Computed values

When orthorhombic Mg₂CdHgS₂Se₂ [Pmm2] is calculated with DFT-PBEsol, the ΔEf is -0.85 eV/atom. When rhombohedral ZnSc₄P₄S [R3m] is calculated with DFT-r2SCAN, the ΔEf is -1.12 eV/atom. We ran optPBE-vdW on rhombohedral Ba₂PtCu [R3m] and found that its ΔEf is -0.52 eV/atom. We ran DFT-PBEsol on tetragonal In₄AlSb₅ [I4̄m2] and found that its ΔEf is -0.08 eV/atom. We ran SCAN on cubic Sc₃GeO [Pm3̄m] and found that its ΔEf is -1.63 eV/atom. When A15 Ta₃Ge [Pm3̄n] is calculated with SevenNet-l3i5 (machine-learned potential), the ΔEf is -0.16 eV/atom. When orthorhombic Ta₂NbAsP₂ [Amm2] is calculated with DFT-r2SCAN, the ΔEf is -0.93 eV/atom. We ran DFT-HSE06 on tetragonal LaTi₂Zn [P4mm] and found that its ΔEf is 0.04 eV/atom. When monoclinic Ca₂MgTeS₂ [C2/c] is calculated with DFT-r2SCAN, the ΔEf is -1.92 eV/atom. When tetragonal Sr₅Sb₂OTe [P4/mmm] is calculated with DFT-PBEsol, the ΔEf is -1.62 eV/atom. We ran r2SCAN+D4 on orthorhombic Rb₃KI₄ [Cmmm] and found that its ΔEf is -1.88 eV/atom. We ran DFT (LDA) on Zn2HfSiO6 [R3] (remark: doubtful: it includes the strain energy of another functional's geometry) and found that its ΔEf is -2.75 eV/atom. We ran DFT-HSE06 on CsPbI3 [I4/mcm] and found that its ΔEf is -1.21 eV/atom. In the lab, CsPbI3 (Pnma) shows a formation enthalpy of -538.9 kJ/mol (solution calorimetry in DMSO). When monoclinic K₂ZnCdSTe₂ [Cm] is calculated with PBEsol+D3(BJ), the ΔEf is -0.79 eV/atom. When rhombohedral Na₂LiAg₃C₆ [R32] is calculated with DFT-PBEsol, the ΔEf is 0.49 eV/atom. We ran TM on cubic Co₇In [Fm3̄m] and found that its ΔEf is 0.16 eV/atom. When hexagonal Hf₄AlC₂Te [P6̄m2] is calculated with AM05, the ΔEf is -0.79 eV/atom. We ran PET-OMAD-S (machine-learned potential) on Ga7NP6 [I-4m2] and found that its ΔEf is -0.35 eV/atom. We ran DFT-r2SCAN on orthorhombic SnCd₂Te₃ [Ama2] and found that its ΔEf is -0.37 eV/atom. When Al5Sb2As3 [Cm] is calculated with DFT-HSE06 (remark: doubtful: it includes the strain energy of another functional's geometry), the ΔEf is -0.47 eV/atom. We ran SCAN on hexagonal SrPdSi [P6₃/mmc] (remark: doubtful: it includes the strain energy of another functional's geometry) and found that its ΔEf is -0.73 eV/atom. When tetragonal Na₂HgSnSe₄ [I4̄] is calculated with rev-vdW-DF2, the ΔEf is -0.58 eV/atom. We ran DFT-PBEsol on rhombohedral NaSrP [R3̄m] and found that its ΔEf is -0.75 eV/atom. When monoclinic CaAs₃ [C2/m] is calculated with PET-MAD-S 1.6 (machine-learned potential), the ΔEf is -0.66 eV/atom. When tetragonal HfTi₂Mg [P4/mmm] is calculated with DFT-HSE06, the ΔEf is 0.22 eV/atom. When hexagonal KAgTe [P6₃/mmc] is calculated with SevenNet-l3i5 (machine-learned potential), the ΔEf is -0.66 eV/atom. When tetragonal TiRu₂Pt₂Al₃ [P4mm] is calculated with r2SCAN-L, the ΔEf is -0.87 eV/atom. When orthorhombic Ti₂W₂Co₂CuPt [Fmmm] is calculated with rev-vdW-DF2, the ΔEf is -0.14 eV/atom. When tetragonal TaCu₅Al₄ [P4/mmm] is calculated with MS0, the ΔEf is -0.23 eV/atom. When Mg6SnAl [P4/mmm] is calculated with optB88-vdW, the ΔEf is -0.08 eV/atom. When trigonal Cd₅HgTe₆ [P3m1] is calculated with PBEsol+D3 (remark: doubtful: it includes the strain energy of another functional's geometry), the ΔEf is -0.27 eV/atom. When Y2PdGe [Amm2] is calculated with DFT-HSE06, the ΔEf is -1.06 eV/atom.